Task: estimate the SevenNet-l3i5 (machine-learned potential) result for FePtNi2 in P-6m2.
Answer: mean atomic volume 13 Å³ per atom

Q: What does MACE-MPA-0 (machine-learned potential) give for CrFe2Al in Fm-3m?
A: The mean atomic volume is 12 Å³ per atom.

Task: estimate the GGA-PBEsol result for AlGa₂P₂As in Imm2.
Answer: mean atomic volume 21 Å³ per atom

Q: What does PET-OMAD-S+D3(BJ) (machine-learned potential) give for YIn2N3 in P-3m1?
A: The mean atomic volume is 13 Å³ per atom.

Task: estimate the PBEsol+D3(BJ) result for SrHg in R3̄m.
Answer: mean atomic volume 29 Å³ per atom
Measurements on SrHg (Pm-3m) find a volume of 30.93 Å³/atom (diffraction).

Q: What does MACE-MPA-0 (machine-learned potential) give for FeCoB in Pbcm?
A: The mean atomic volume is 9 Å³ per atom.

Q: What does GGA-PBE give for CsLiAu₂S₂ in C2/m?
A: The mean atomic volume is 33 Å³ per atom.

Q: What does vdW-DF-cx give for ZrMo2O8 in P-3m1?
A: The mean atomic volume is 16 Å³ per atom.
Measurements on ZrMo2O8 (C2/c) find a volume of 13.00 Å³/atom (diffraction).

Task: estimate the PET-OMat-S (machine-learned potential) result for Ga₂AlN₃ in Imm2.
Answer: mean atomic volume 11 Å³ per atom

Q: What does r²SCAN give for ZrMo₂N₃ in Cmc2₁?
A: The mean atomic volume is 11 Å³ per atom.

Q: What does SevenNet-0 (machine-learned potential) give for Pd in Fd3̄m?
A: The mean atomic volume is 16 Å³ per atom.
When Pd (Fm-3m) is measured, the volume is 14.75 Å³/atom (diffraction).

Task: estimate the PET-OMat-S (machine-learned potential) result for VW₂CN₂ in Amm2.
Answer: mean atomic volume 10 Å³ per atom

Task: estimate the r²SCAN result for Li₂La₂In₁₁Ga in Fmm2.
Answer: mean atomic volume 25 Å³ per atom

Task: estimate the PET-OMAD-S (machine-learned potential) result for RuCuAl₂ in P4/mmm.
Answer: mean atomic volume 13 Å³ per atom

Task: estimate the PET-MAD-S 1.6 (machine-learned potential) result for In₆SbAs₂P₃ in P31m.
Answer: mean atomic volume 28 Å³ per atom

Q: What does GGA-PBEsol give for Ni₄AgCuSn₂ in P4/mmm?
A: The mean atomic volume is 13 Å³ per atom.